When AgGaP2Se4S2 (C2) is calculated with HSE06+D3, the median energy of the optical transitions is 6.152 eV and the energy of mixing from AgGaP2S6 and AgGaP2Se6 in the C2 structure is 3.081 meV/atom.
When the (10-11) surface of Au (Fm-3m) (12.1 Å film) is calculated with r2SCAN, the work function is 5.14 eV. Experiment gives Au (fcc, Fm-3m) a work function of 5.22 eV (293 K, photoelectric).
When the (11-20) surface of Sr6Rh2Ag (P-31m) (3.7 Å film) is calculated with r2SCAN, the surface energy is 0.62 J/m2.
When N-site S in Zr3Hf3C4N2 (P-3m1, #164) (substitution level 1/6) is calculated with HSE06, the density of states within about 0.4 eV of the Fermi level is 0.154 states/eV per atom.
We ran RS-DDH on Te-site Se in tetradymite Bi2Te2S (substitution level 1/14) and found that its computed widest gap near the Fermi level is 0.568 eV and its computed gap between filled and empty levels is 0.568 eV. When undoped Bi2Te2S (R-3m) is measured, the band gap is 0.22 eV (polycrystal, from the Seebeck coefficient against temperature).
We ran PBEsol on a neutral Mo antisite on the Si site (next to 8 Mo and 2 Si) in Mo4TaSi3 (C2/c, #15) (calculated in a cell of 32 atoms) and found that its density of states within about 0.4 eV of the Fermi level is 0.659 states/eV per atom.
When CuCo(11-20) surface (R-3m, #166) (d_slab = 5.0 Å) is calculated with r2SCAN (remark: doubtful), the spin polarisation near the Fermi level is -38.95 %.
We ran r2SCAN+D3(BJ) on SnO2 (P-3m1) and found that its lattice constant a is 3.196 Å, its lattice constant c is 4.506 Å, its density is 6.281 g/cm³, its mean distance to the nearest neighbour is 2.094 Å and its mean spacing of the layers is 4.506 Å. Experimentally, SnO2 (phase not stated) has a density of 6950 kg/m³ (tetragonal).
When InZnNO(010) surface (Pmc21, #26) (d_slab = 11.6 Å) is calculated with HISS+SOC, the computed band gap is 1.61 eV.
We ran HSE06 on the (110) surface of Hf3Ru2Ni (P4/mmm) (11.3 Å film) and found that its work function is 4.33 eV.
When Nb2TaGe2(100) surface (P4/mbm, #127) (d_slab = 6.8 Å) is calculated with HSE06, the density of states within about 0.2 eV of the Fermi level is 0.638 states/eV per atom.
When a neutral Al self-interstitial in AlInPSb (P3m1, #156) (36-atom supercell, elemental reference states) is calculated with vdW-DF3-opt1 (remark: doubtful: it includes the strain energy of another functional's geometry), the formation energy is 1.45 eV.